Calculated properties

formula; symmetry; system; functional; remark; result; expt.
trigonal TiAsCl; P3m1; -; PBE+D3(BJ); -; lowest zone-centre optic mode frequency (negative when imaginary) 141.1 1/cm; -
tetragonal Ni2YSi2; I4/mmm; +1.6% uniaxial strain parallel to [100]; DFT-PBEsol; -; "N(E) within ~0.2 eV of E_F 0.596 states/eV per atom; elastic strain energy 2.204 meV/atom; uniaxial tensile stress (negative in compression) 3.226 GPa"; -
WNbTe4; -; 2D sheet, +3% in-plane biaxial strain; DFT (LDA); -; calculated band-gap energy 0.00 eV; -
tetragonal SnZrCa2O6; P4/mmm; -; AM05; -; E_form -2.66 eV/atom; -
hexagonal SnIn2CuO6; P-6m2; (0001)-plane biaxial strain: -1%; DFT-r2SCAN; -; "cell parameter a 3.502 angstrom; cell parameter along the c axis 11.71 angstrom; density ρ 6.782 g/cm^3; average nearest-neighbor distance 2.014 angstrom; shortest O–neighbor distance in the first coordination shell 1.936 angstrom; largest O–ligand distance in the first coordination shell 2.022 angstrom"; -
α-PbO2-type titanium dioxide; -; under uniaxial strain of -3% in the [010] direction, other dimensions fixed; Buckingham (force field); -; "elastic strain energy 10.61 meV/atom; uniaxial tensile stress (negative in compression) -11.67 GPa"; -
tetragonal tantalum pentoxide (Ta2O5); I4/mmm; -; DFT-PBEsol; doubtful: it includes the strain energy of another functional's geometry; E_form -2.75 eV/atom; Ta2O5 (phase not stated): formation enthalpy -2090 kJ/mol (298 K)
AlWMo; Imm2; at 16 GPa; DFT-PBEsol; -; "N(E) within ~0.2 eV of E_F 0.606 states/eV per atom; mean carrier speed at the Fermi energy 5.042 10⁵ m/s"; -
hexagonal CoRh; P-6m2; -; DFT-PBE; -; "stiffness matrix element C13 121.5 GPa; stiffness matrix element C33 406.4 GPa; stiffness matrix element C44 92.89 GPa; largest on-site spin moment 1.914 μB; ν_H 0.281; polycrystalline longitudinal sound velocity 5.908 km/s"; -
orthorhombic Sn4Pd; Ccce; -; DFT-PBEsol; -; volume per atom 23.6 Å^3/atom; volume 23.55 Å³/atom (diffraction)
cubic calcium fluoride (CaF2); Fm-3m; -; HSE03; -; calculated smallest valence-to-conduction band gap at the same k-point 9.486 eV; smallest direct gap 12.1 eV (far-UV reflectance)
HfNbC2; R-3m; -; LAK; -; N(E) within ~0.2 eV of E_F 0.240 states/eV per atom; -
Sb2Se2Te; -; 2D sheet, uniaxial ΔL/L_0 = +2.25% along the in-plane direction orthogonal to a shortest lattice vector; DFT-PBE; -; "hole conductivity effective mass (directional harmonic mean) 0.758 m_e; elastic strain energy 2.567 meV/atom; uniaxial membrane stress (negative in compression) 1.254 N/m"; -
cubic vanadium monoselenide (VSe); Fm-3m; -; DFT-PBEsol; not the ground state; net spin moment 1.36 Bohr magnetons per atom; -
rhombohedral Ni3MgO4; R-3m; pressure: 3 GPa; DFT-PBE; -; largest on-site spin moment 1.348 μB; -
rhombohedral CdAlInO4; R3m; -; DFT-PBEsol; doubtful; hole conductivity effective mass (directional harmonic mean) 2.562 m_e; -
ZrMo2O8; C2/c; +3% biaxial strain in the (010) plane, other dimensions held; SCAN; -; calculated band-gap energy 3.05 eV; -
tetragonal Li3InH8N4; I-4; -; PET-MAD-S 1.6 (machine-learned potential); -; lowest zone-centre optic mode frequency (negative when imaginary) -119.9 1/cm; -
trigonal Al3P2As; P3m1; -; r2SCAN+D3(BJ); -; "lowest zone-centre optic mode frequency (negative when imaginary) 82.81 1/cm; ⟨ε_∞⟩ 7.581"; -
trigonal ordered ZnS0.5Se0.5; P3m1; -; DFT-PBE; -; hole conductivity effective mass (directional harmonic mean) 0.345 m_e; -
wurtzite gallium nitride; P6_3mc; +2.4% uniaxial strain parallel to [1-100]; PET-OMAD-S (machine-learned potential); -; "elastic strain energy 5.376 meV/atom; uniaxial tensile stress (negative in compression) 6.384 GPa"; -
orthorhombic ordered PbGe0.5Si0.5O4; Cmm2; (010)-plane biaxial strain: +0.5%; PET-MAD-S 1.6 (machine-learned potential); -; volume per atom 11.2 Å^3/atom; -
orthorhombic ordered InP0.4Sb0.6; Imm2; -; DFT-PBEsol; -; volume per atom 30.6 Å^3/atom; -
SrFeNS2; P4/mmm; -; DFT-PBE; -; net spin moment 0.31 Bohr magnetons per atom; -